Calculated properties

hexagonal La2O3 [P-3m1], +0.5% biaxial strain in the (0001) plane | DFT (PBE) | a-axis lattice constant: 3.957 Å | c-axis lattice parameter: 6.145 Å | density: 6.492 g cm⁻³ | average distance from each atom to its closest neighbor: 2.450 Å | distance from lanthanum to the closest atom in its first coordination shell: 2.377 Å | maximum distance from La to its first-shell neighbors: 2.744 Å [lab value: unstrained La2O3 (P-3m1): density 6500 kg/m³; unstrained La2O3 (hexagonal, P-3m1): a = 3.937, c = 6.13 Å]
titanium germanide Ti5Ge3 [P63/mcm], +1.5% uniaxial strain along [0001] | DFT (PBEsol) | a-axis lattice constant: 7.481 Å | c-axis lattice parameter: 5.226 Å | density: 5.995 g cm⁻³ | average distance from each atom to its closest neighbor: 2.574 Å | distance from germanium to the closest atom in its first coordination shell: 2.561 Å | maximum distance from Ge to its first-shell neighbors: 3.089 Å [lab value: unstrained Ti5Ge3 (Mn5Si3 type (D8_8), P63/mcm): a = 7.552, c = 5.234 Å (X-ray diffraction)]
ordered In0.625Ga0.375Se [P3m1] | DFT (r2SCAN) (remark: doubtful: it includes the strain energy of another functional's geometry) | E_f: -0.7 eV atom⁻¹
LiLaMgP2 [Pmmm] | WC | N(E) within ~0.2 eV of EF: 0.309 states/eV per atom
SnSiO4 [I-4] | MS2 (remark: doubtful) | hole eff. mass (directional harmonic avg.): 4.335 m_e
Co [Im-3m] | DFT (PBE) (remark: doubtful: the cell is unstable against strain in DFT) | elastic stiffness constant C11: 181.2 GPa | elastic stiffness constant C12: 208.0 GPa | elastic stiffness constant C44: 130.3 GPa
ferroelectric orthorhombic ZrO2 | DFT (PBE) (remark: doubtful) | electron band mass: 1.90 m_e
lead hafnium niobium oxide Pb2HfNbO6 [P4/mmm] | DFT (LDA) | average volume per atom: 13 Å^3/atom
cadmium gallium carbide Cd3GaC [Pm-3m] | DFT (PBE) | polycrystalline Poisson's ratio ν (Hill average): 0.407 | vL (polycrystal): 3.252 km s⁻¹ | vt (polycrystal): 1.287 km s⁻¹ | ΘD (elastic): 159.2 K
Mg2HfZrO6 [P4/mmm] | HSE06@PBE | calculated electronic band gap: 2.2 eV
indium lithium selenide InLi3Se2 [Cmme], at 0.5 GPa | DFT (PBEsol) | density: 3.385 g cm⁻³ | average distance from each atom to its closest neighbor: 2.572 Å | distance from lithium to the closest atom in its first coordination shell: 2.570 Å | maximum distance from Li to its first-shell neighbors: 2.718 Å | volumetric change: -18.37 %
ordered Na0.5Li2.5As [P3m1] | PET-OMat-S+D3(BJ) (machine-learned potential) | average volume per atom: 16 Å^3/atom
calcium lead zirconium oxide CaPbZr2O6 [P4mm] | LAK (remark: doubtful: it includes the strain energy of another functional's geometry) | relative energy vs. the P4/mmm polymorph: -47.81 meV atom⁻¹
Fe9PtPdNi intermetallic [Amm2] | DFT (PBEsol) | E_f: 0.0 eV atom⁻¹
strontium nitride Sr2N [R-3m] | PBE+D3(BJ) | density: 3.656 g cm⁻³ | average distance from each atom to its closest neighbor: 2.596 Å | a-axis lattice constant: 3.814 Å | c-axis lattice parameter: 20.47 Å | mean distance between the strontium site and the 3 closest atoms: 2.596 Å [lab value: density 3.547 g/cm³ (X-ray), a = 3.857, c = 20.696 Å (anti-CdCl2 type, neutron powder diffraction)]
silver manganese fluoride AgMnF4 [P-43m] | MACE-MPA-0 (machine-learned potential) | frequency of the highest optical mode at Γ in the computed cell: 462.6 cm^-1
lead cadmium sulfide PbCdS2 [P3m1], at 1 GPa | DFT (PBE) | a-axis lattice constant: 4.219 Å | c-axis lattice parameter: 7.773 Å | density: 5.318 g cm⁻³ | average distance from each atom to its closest neighbor: 2.622 Å | distance from lead to the closest atom in its first coordination shell: 2.773 Å | maximum distance from Pb to its first-shell neighbors: 3.076 Å
GeSi5 [C2/m], +2% uniaxial strain along [010] | GW (G0W0 from PBE) | calculated smallest valence-to-conduction band gap at the same k-point: 1.069 eV
VTiSi2 [Pmmm] | LAK (remark: doubtful: it includes the strain energy of another functional's geometry) | E_f: -0.3 eV atom⁻¹
ordered CoNiAs1.5P0.5 [Pmm2], at 20 GPa | WC | calculated electronic band gap: 0.0 eV
Ag4ClI3 [P3m1], +2% uniaxial strain along [11-20] | PBE0@PBE | calculated electronic band gap: 2.8 eV
AlSb [F-43m], -3% uniaxial strain along [111], other dimensions held | DFT (LDA) | calculated electronic band gap: 0.8 eV [lab value: unstrained AlSb (sphalerite, F-43m): band gap 1.6 eV (298 K)]
sodium hafnium molybdenum oxide Na2HfMoO6 [R3] | DFT (PBEsol) | E_f: -2.5 eV atom⁻¹
ordered Bi2SbTe2.5Se0.5 [P3m1], +1% biaxial strain in the (0001) plane | PBE+D3(BJ) | ΔE vs. the undeformed cell: 1.342 meV atom⁻¹ | mean in-plane stress σ∥ (positive = tensile): 0.667 GPa
Ni [Fm-3m] | DFT (PBEsol) | N(E) within ~0.2 eV of EF: 1.644 states/eV per atom | average vF: 2.882 10⁵ m/s | spin polarization ratio near the Fermi energy: -79.76 % | Voigt–Reuss–Hill shear modulus: 107.2 GPa | E_Hill: 277.9 GPa | elastic stiffness constant C11: 314.4 GPa [lab value: shear modulus 80 GPa, Young's modulus 206 GPa (293 K), C11 245 GPa (fcc)]
Sn2PbSiGe4 [Pm] | PET-OMat-S (machine-learned potential) | average volume per atom: 29 Å^3/atom
Hf2TiSnS8, sheet | SCAN | electron affinity: 5.7 eV
YPt3B [Pm-3m] | DFT (r2SCAN) | N(E) within ~0.2 eV of EF: 0.533 states/eV per atom
Fe2CoNi intermetallic [P4/mmm] | DFT (PBE) | net spin moment: 1.9 μ_B/atom
niobium ruthenium boride NbRuB [P-62m], -3% uniaxial strain along [11-20] | DFT (PBE) | calculated electronic band gap: 0.0 eV [lab value: unstrained NbRuB (Pmma): band gap 0 eV (a metal, no gap)]
beryllium zinc sulfide BeZnS2 [R3m], +1% biaxial strain in the (0001) plane | DFT (LDA) | hole eff. mass (directional harmonic avg.): 0.465 m_e
B2 TiCu | DFT (PBEsol) | average volume per atom: 14 Å^3/atom [lab value: TiCu (P4/mmm): volume 14.08 Å³/atom (diffraction)]